| compound | space group | theory | mean atomic volume [Å^3/atom] | experimental value |
|---|---|---|---|---|
| La₇Pd₁₇P₁₂ | #12 | r²SCAN | 18 | volume = 17.54 Å³/atom (diffraction) |
| Y₄NiIr₃ | #47 | r²SCAN | 20 | - |
| Y3Ni2Rh4 | P-1 | r²SCAN | 17 | - |
| Rb₂LiRuCl₆ | #164 | r2SCAN+rVV10 | 24 | - |
| ScMg₅Pt₆ | #65 | r²SCAN | 16 | - |
| CsTmMnCl₆ | #149 | r2SCAN+U+rVV10 | 33 | - |
| Mn₁₂Zn₄CN₃ | #123 | r²SCAN | 12 | - |
| La₅ZnGa₂ | #140 | r²SCAN | 30 | - |
| InGa₄Al | #12 | r²SCAN | 20 | - |
| CuCr₂(P₂O₇)₂ | #14 | r2SCAN+U | 12 | - |
| NiPd₃Cu₁₂ | #123 | r²SCAN | 12 | - |
| Ba₄SiTeI₂ | #10 | r2SCAN+rVV10 | 44 | - |
| CsOsC3O3Cl3 | P21/c | r²SCAN | 24 | volume = 22.81 Å³/atom (diffraction) |
| SrLaPt₂ | #11 | r²SCAN | 26 | - |
| Mg17PdGa11 | Cm | r²SCAN | 19 | - |
| SrCaCuO₂Cl₂ | #107 | r²SCAN | 17 | - |